compound	space group	system	method	remark	result	observed
Hf2Sn	P63/mmc	-	r2SCAN	-	density 12.35 g cm⁻³; decomposition energy ΔEd (compound minus competing phases) 65 meV atom⁻¹; E_coh 5.65 eV atom⁻¹; N(EF) 0.30 per eV per atom	-
AgCd2AlO4	#121	(1 0 0) slab	r2SCAN	-	E_surf 1.08 J m⁻²	-
Li2BrCl	P3m1	neutral Li vacancy, Li-rich	r2SCAN	-	formation energy E_f 4.85 eV	-
Ag4SiO4	P42/n	(110) surface	r2SCAN	-	E_surf 0.66 J m⁻²	-
half-Heusler LiMgSb	-	(1 1 0) slab	r2SCAN	-	valence band maximum below the vacuum level 4.60 eV	-
VCo4Ga3	#139	-	r2SCAN, from the Fermi surface	-	average Drude plasma frequency 3.51 eV	-
Mg(HSeO3)2	#14	-	HSE06	-	calculated energy gap 5.90 eV	-
B20 CoGe	P213	-	HSE06	-	calculated energy gap 0.00 eV	band gap = 0 eV (metallic, no gap)
LuAgS2	#141	-	r2SCAN+rVV10	-	cell volume per atom 20.6 A^3/atom	-
2H-WSe2	P63/mmc	-	HSE06	-	calculated energy gap 1.53 eV	band gap = 1.2 eV (indirect)
HfNb5C6	#12	-	r2SCAN	-	rigidity modulus 210 GPa; elastic modulus (E) 512 GPa	-
LiBiSiO4	#33	-	r2SCAN	-	bulk modulus B 70 GPa	-
TiVIr2	#63	(1 1 0) slab	r2SCAN	-	work function φ 3.92 eV	-
Sc10Ge3Sb3	#189	-	r2SCAN	-	formation energy from the elements -0.92 eV atom⁻¹	-
TlAgTe2	#129	-	r2SCAN	-	formation energy from the elements -0.20 eV atom⁻¹	TlAgTe2 (phase not stated): formation enthalpy = -71.5 kJ/mol, or -0.185 eV/atom (298 K, EMF)
PdAl3	P21/m	(10-1) surface	r2SCAN	-	work function φ 4.16 eV	-
Ba2ZnS3	#62	-	HSE06	-	calculated smallest direct gap 2.91 eV; calculated band gap with SOC 2.88 eV	band gap = 3.18 eV (powder, optical absorption spectrum)
Y3GaC	Pm-3m	-	RPA on RPBE's orbitals, for r2SCAN+rVV10's lowest face	-	surface energy γ (RPA) 1.33 J m⁻²	-
CoNiGa2	#123	-	r2SCAN	-	density 9.02 g cm⁻³; decomposition energy ΔEd (compound minus competing phases) 35 meV atom⁻¹; E_coh 4.04 eV atom⁻¹; N(EF) 0.35 per eV per atom	-
Pd5B2	#15	(1 0 0) slab	r2SCAN	on (100), next to Pd	Ea(H2S* dissociation, r2SCAN) 0.10 eV; r²SCAN co-adsorption energy of adjacent H2S fragments -1.49 eV; r2SCAN TS energy for H2S dissociation relative to the gas-phase molecule and clean surface -0.713 eV	-
TcRhAl2	Fm-3m	-	r2SCAN	-	rigidity modulus 99 GPa; elastic modulus (E) 257 GPa	-
Cu2CdSiSe2S2	#5	-	HSE06	-	HSE06 hole complexity factor 1.5; HSE06 hole effective mass along the lightest direction 0.41 m₀; maximum effective mass of holes over all directions with the HSE06 hybrid functional 1.88 m₀; smallest HSE06-calculated vertical energy distance from the hole band to the next band near the VB edge 0.04 eV; assured HSE06 complexity factor for holes 1.5; assured valence-band density of states effective mass at the HSE06 level 0.90 m₀	-
Mg4Hg3In	#47	(0 1 0) slab, slab: large	the study of adsorption in BEEF-vdW (on RPBE's structures)	-	BEEF-vdW ensemble uncertainty in the Cl adsorption energy 0.27 eV; BEEF-vdW uncertainty in the adsorption energy of OH 0.37 eV; BEEF-vdW ensemble uncertainty in the adsorption energy difference between Cl and OH 0.14 eV	-
AgMgInSe3	#20	-	r2SCAN+rVV10	-	cell volume per atom 27.0 A^3/atom	-